With r2SCAN, we obtain for a freestanding sheet of Mo2TiS6 a workfunction of 5.91 eV. With GFN1-xTB (tight binding), we obtain for Ag [Fm-3m] a polycrystalline shear modulus in the Voigt-Reuss-Hill approximation of 21.12 GPa, a Young's modulus (Voigt–Reuss–Hill average) of 59.65 GPa, a single-crystal elastic constant C11 of 131.0 GPa, a single-crystal elastic constant C12 of 104.4 GPa and a single-crystal elastic constant C44 of 28.79 GPa. Experiment gives Ag (Fm-3m) a shear modulus of 29 GPa (polycrystal, cast block, average over directions, torsion), a Young's modulus of 83 GPa (bulk reference value), a C11 of 122 GPa (cubic, 298 K), a C12 of 92 GPa (cubic, 298 K) and a C44 of 46.1 GPa. Calculations on CrCS [Pmn2_1, no. 31] with PBEsol yield a mean atomic volume of 10.8 Å3/atom. Calculations on a freestanding sheet of InBiSe3 with PBE yield a calculated minimum vertical band gap of 1.480 eV. With PBEsol, we obtain for Sn6O [P-31m, no. 162] (at 8 GPa) a dilatation ΔV/V of -9.837 %. Calculations on AlGaPAs [P3m1, no. 156] with HSE06@PBE yield a calculated bandgap of 1.85 eV. Calculations on CoMn4P [P4/mcc, no. 124] with MACE-MPA-0 (machine-learned potential) yield a polycrystalline shear modulus in the Voigt-Reuss-Hill approximation of 61.70 GPa, a Young's modulus (Voigt–Reuss–Hill average) of 165.0 GPa, a single-crystal elastic constant C11 of 244.8 GPa, a single-crystal elastic constant C12 of 159.8 GPa, a single-crystal elastic constant C13 of 107.4 GPa and a single-crystal elastic constant C33 of 280.8 GPa. With MACE-MPA-0 (machine-learned potential), we obtain for fluorite cadmium fluoride (-3.6% biaxial strain in the (001) plane) a strain-induced change in total energy of 18.49 meV atom⁻¹ and an average in-plane stress (tensile positive) of -6.158 GPa. Calculations on Al5B2P7 [Imm2, no. 44] (+1.5% biaxial strain in the (001) plane) with mBJ yield a directionally averaged hole effective mass (harmonic mean) of 0.392 m0. With PBE, we obtain for B2 cobalt aluminide a mean atomic volume of 11.7 Å3/atom. With r2SCAN, we obtain for PtRuW6 [P4/mmm, no. 123] a D(E) averaged from about 0.2 eV below to about 0.2 eV above EF of 0.848 states/eV per atom. Calculations on RuPbO3 [Pm-3m, no. 221] (at 2.5 GPa) with PBE yield a magnetic moment of 0.34 μ_B/atom. Calculations on InNi2Sc2 [P4/mbm, no. 127] with PBE yield a theoretical density of 6.192 g cm⁻³, a mean nearest-neighbour (NN) spacing of 2.657 angstrom, a unit cell dimension a of 7.224 angstrom, a unit-cell parameter c of 3.311 angstrom and a mean bond length between the Sc site and its 6 nearest neighbours of 2.700 angstrom. Measurements on it find a = 7.168, c = 3.332 Å (X-ray powder diffraction). With r2SCAN, we obtain for ordered Sc0.8In0.2N [R-3m, no. 166] (+3% biaxial strain in the (0001) plane) a directionally averaged hole effective mass (harmonic mean) of 0.629 m0 and an average in-plane stress (tensile positive) of 12.87 GPa. Calculations on MoWS2Se2 [P-6m2, no. 187] (+3.6% biaxial strain in the (0001) plane) with optB86b-vdW yield a calculated bandgap of 0.00 eV. Measurements on MoWS2Se2 (alloy, P63/mmc) find an optical gap of 1.74 eV (nanostructure, UV-Vis absorbance). Calculations on tantalum carbide (TaC) [P6_3/mmc, no. 194] (started as wurtzite) with MACE-MPA-0 (machine-learned potential) yield a compression modulus of 284 GPa. In experiments on TaC (Fm-3m), the bulk modulus is 344 GPa (room-temperature experiment of Brown et al. 1966).